PBEsol+DMFT gives TiPt2Se3Te3 (space group P3m1) a largest lasting moment of a d shell in the paramagnet of 0.420 μB and a largest instantaneous moment of a d shell of 1.509 μB.
rigid-ion Morse (force field) predicts that Ti3SnO8 (space group P2) has a volume of 10.8 Å³ per atom.
r2SCAN+D3(BJ) gives the (110) surface of Ag4SnSb (space group P4/mmm) (5.2 Å slab) (remark: doubtful: the average over energy may be far from the value at the Fermi level itself, and can even change the other way) a density of states within about 0.2 eV of the Fermi level of 0.400 states/eV per atom.
DFT (PBEsol) gives a cadmium substitutional on indium in InGa5P6 (space group R3) (1 out of 4) (remark: doubtful) a substitution energy of 0.89 eV.
DFT (PBEsol) gives the (110) surface of MnCu2Ga (space group Fm-3m) (4.1 Å slab) a mean distance to the nearest neighbour of 2.521 Å, a distance between the film's outermost nuclei of 2.296 Å and a shortest distance between two atoms of 2.509 Å.
N12 gives a neutral Zr vacancy in ZrTa2 (space group Fd-3m) (24-atom cell) a density of states within about 0.4 eV of the Fermi level of 1.388 states/eV per atom.
DFT (PBEsol) gives a (010)-cut slab of CaIr2B2 (ca. 9 Å thick, outermost calcium exchanged for strontium) a density of states within about 0.2 eV of the Fermi level of 0.416 states/eV per atom.
HSE06 hybrid DFT gives the (010) surface of Fe5As (space group Cmmm) (11.8 Å slab) a density of states within about 0.2 eV of the Fermi level of 0.358 states/eV per atom, a spin polarisation near the Fermi level of -15.78 % and a largest spin moment on one atom of 3.208 μB.
TM gives a 2D sheet of CdPSe2S (space group C2/m) (2 ML) a calculated smallest direct gap of 2.118 eV.
DFT (PBEsol) gives a (110)-cut slab of Cu8Sb (thickness: approx. 11 Å) a lattice constant a of 3.713 Å, a lattice constant b of 11.02 Å, a mean distance to the nearest neighbour of 2.508 Å and a height between the outermost atoms of 9.216 Å.
MGGAC predicts that the (100) surface of Au5Ag2Al (space group Pbam) (11.2 Å slab) (remark: doubtful) has a density of states within about 0.2 eV of the Fermi level of 0.254 states/eV per atom.
r2SCAN meta-GGA predicts that a neutral missing nitrogen atom (site 3 of 5) in Ta3W5C3N5 (space group Pm) (32-site supercell) has a density of states within about 0.4 eV of the Fermi level of 0.390 states/eV per atom.
DFT (PBEsol) predicts that the (100) surface of Mo2Ge3 (space group C2/m) (11.1 Å slab) has a calculated band gap of 0.00 eV.
LAK predicts that Hf2W2C3Si (space group P63/mmc) (remark: doubtful: it includes the strain energy of another functional's geometry) has a formation energy of -0.26 eV per atom.
HSE06 hybrid DFT gives the (110) surface of Ba4CaAg (space group P4/mmm) (11.6 Å film) a work function of 2.32 eV.
WC predicts that Hf3TiN (space group Pm-3m) has a calculated band gap of 0.00 eV.
r2SCAN meta-GGA predicts that a neutral missing silicon atom (next to 4 Ni and 6 Si) in TiNiSi4 (space group C2/m) (36-site supercell) has a density of states within about 0.4 eV of the Fermi level of 0.327 states/eV per atom.
DFT (PBEsol) gives a potassium substitutional on cesium in Cs2NpBr6 (space group Fm-3m) (1 out of 8) a net spin moment of the cell of 12 μB and a largest spin moment on one atom of 2.947 μB.
r2SCAN meta-GGA predicts that Pd2Co2Ni2Ge3 (space group Amm2) has a volume of 13.1 Å³ per atom.
PET-MAD-S 1.6 (machine-learned potential) predicts that Sn3Ge4 (space group C2/m) has an elastic Debye temperature of 236.9 K.
vdW-DF3-opt1 predicts that the (11-20) surface of BaIrGa2 (space group R-3m) (4.3 Å slab) has a work function of 2.82 eV.
DFT (PBEsol) gives the (11-20) surface of Mg2Pb2SnS5 (space group R-3m) (3.9 Å slab) an electron affinity of 3.14 eV.
r2SCAN meta-GGA predicts that Fe substituting for Ni in Ir2CoNi (space group I4/mmm) (1 in 8) has a lattice constant a of 3.792 Å, a lattice constant c of 7.117 Å, a mean distance from the doped site to its 12 nearest neighbours of 2.645 Å and a change in volume per atom of 0.288 %.
DFT-LDA gives a neutral missing magnesium atom (site 3 of 3) in Mg5In (space group Cmmm) (36-atom supercell, In-rich conditions) (remark: doubtful: it includes the strain energy of another functional's geometry) a formation energy of 0.77 eV.
HSE06 hybrid DFT predicts that the (100) surface of NaAgF2 (space group R-3m) (13.6 Å film) has an ionization potential of 6.83 eV.
HSE06 hybrid DFT gives a tin substitutional on aluminum (site 2 of 3) in Sr2AuAg3Al4 (space group C222) (1 out of 12) a substitution energy of -0.33 eV.
r2SCAN+D3(BJ) gives Ag4SiSe4 (space group Cm) (remark: doubtful: it includes the strain energy of another functional's geometry) a formation energy of -0.20 eV per atom.
r2SCAN meta-GGA predicts that Pd3Hg4 (space group Immm) has a volume of 18.6 Å³ per atom.
r2SCAN meta-GGA gives S substituting for Se in Rb2SeCl6 (space group Fm-3m) (1 in 4) a substitution energy of 1.16 eV.
r2SCAN meta-GGA gives a sulfur substitutional on oxygen (site 6 of 8) in BiNbO4 (space group P-1) (1 out of 16) a calculated widest gap near the Fermi level of 2.590 eV and a calculated gap between filled and empty levels of 2.590 eV. Experiment gives undoped BiNbO4 (P-1) a band gap of 3.36 eV (powder, diffuse reflectance).
HSE06 hybrid DFT predicts that the (001) surface of Rh2In9 (space group P21/c) (14.5 Å slab) has a calculated band gap of 0.00 eV.
HSE06 hybrid DFT gives a chlorine substitutional on selenium (site 2 of 6) in a sheet of ScBi2SbSe6 (1 out of 24) (remark: doubtful) a work function of 4.48 eV.